DFT results

As measured, unstrained Ca2SiO4 (P21/c) has a volume of 12.38 Å³/atom (diffraction). According to DFT-PBEsol, K2NiF4-type dicalcium silicate ((100) plane strained biaxially by +1%) has an atomic volume of 10.7 A^3/atom.
At the SCAN level, ordered FrRb3Te1.5Se0.5 in #42 shows a calculated E_g^dir of 1.978 eV.
At the DFT-r2SCAN level, CaCo2Ge2 in #139 shows an electronic density of states near the Fermi level (within about 0.2 eV) of 0.366 states/eV per atom.
According to DFT-HSE06, BaMgPH in #186 ((0001) plane strained biaxially by -3%) (remark: without LO-TO splitting) has a maximum zone-center phonon frequency (no LO-TO splitting) of 1200 1/cm.
At the DFT-HSE06 level, Ca3MgPSbI2 in #6 shows a calculated electronic band gap of 1.35 eV.
According to DFT-HSE06, HfTa2WO10 in P4mm (+1.8% shear strain between [110] and [001]) has a calculated electronic band gap of 3.05 eV.
At the DFT-r2SCAN level, calcium indate (CaIn2O4) in #11 shows an atomic volume of 14.1 A^3/atom.
According to r²SCAN+rVV10, Ca2MgIn3Zn4 in #21 (remark: doubtful: it includes the strain energy of another functional's geometry) has a mixing energy relative to CaMg2Zn2 and CaIn2Zn2 in the I4/mmm structure of -21.47 meV/atom.
At the TM level, NbTi2SiC4 in P3m1 shows an electronic density of states near the Fermi level (within about 0.2 eV) of 0.459 states/eV per atom.
According to DFT-HSE06, Sn5PbSi4Ge2 in P1 has a directionally averaged hole effective mass (harmonic mean) of 0.057 m₀ and a mixing energy relative to Sn3Si2Ge and Pb3Si2Ge in the Imm2 structure of 6.916 meV/atom.
According to PET-OMat-S (machine-learned potential), Mo2VRh in #123 (remark: without LO-TO splitting) has a maximum zone-center phonon frequency (no LO-TO splitting) of 271 1/cm.
At the DFT-PBEsol level, Ca2YN2 in #12 shows an electronic density of states near the Fermi level (within about 0.4 eV) of 0.173 states/eV per atom and a maximum zone-centre phonon frequency ω_max of the modelled cell of 533.1 1/cm.
At the DFT-r2SCAN level, SrMnSnSb in #63 shows a calculated electronic band gap of 0.00 eV.
At the LAK level, Hf3As4 in #220 (remark: doubtful: it includes the strain energy of another functional's geometry) shows a heat of formation of -0.72 eV atom⁻¹.
At the DFT-HSE06 level, Nb9Fe2Ru in #12 shows an atomic volume of 16.1 A^3/atom.
At the PET-MAD-S 1.6 (machine-learned potential) level, TaP4 in #15 shows an atomic volume of 17.2 A^3/atom.